In experiments on FeAs (Pnma), the volume is 13.81 Å³/atom (diffraction).
Task: estimate the PET-OMat-S (machine-learned potential) result for cubic FeAs [F-43m].
Answer: volume per atom 18 A^3/atom

Q: What does PBE give for CaMgH4 [P4/mmm]?
A: The E_f is -0.4 eV/atom.

Q: What does PBE+U give for hexagonal MnAlNaO4 [P6222]?
A: The E_f is -2.2 eV/atom.

Task: estimate the GLLB-SC result for Sn3GeO8 [Cmmm].
Answer: calculated energy band gap 2.5 eV

Task: estimate the LDA result for trigonal MnCdTe2 [P-3m1].
Answer: volume per atom 24 A^3/atom

Task: estimate the B3PW91 result for orthorhombic ordered Cd0.75Hg0.25Se0.5Te0.5 [Pmm2].
Answer: calculated smallest direct gap 1.304 eV

Task: estimate the PBE+U result for NaYV2O6 [Pmn21].
Answer: net magnetization 0.0 μB/atom

Task: estimate the r²SCAN result for tetragonal GeScSbSe2Te2 [I-4m2] (-1.2% uniaxial strain along [001]).
Answer: volume per atom 28 A^3/atom

Q: What does PBEsol give for hcp Cu?
A: The D(E) averaged from about 0.2 eV below to about 0.2 eV above EF is 0.324 states/eV per atom and the mean Fermi speed is 9.931 10⁵ m/s.

Q: What does PW91 give for orthorhombic Pb7C [Amm2]?
A: The calculated energy band gap is 0.0 eV.

Q: What does r2SCAN+D3(BJ) give for tetragonal TaAlCa2O6 [P4/mmm]?
A: The E_f is -3.3 eV/atom.

Q: What does PBE give for GeSi9 [R3m]?
A: The CBM effective mass is 0.28 mₑ.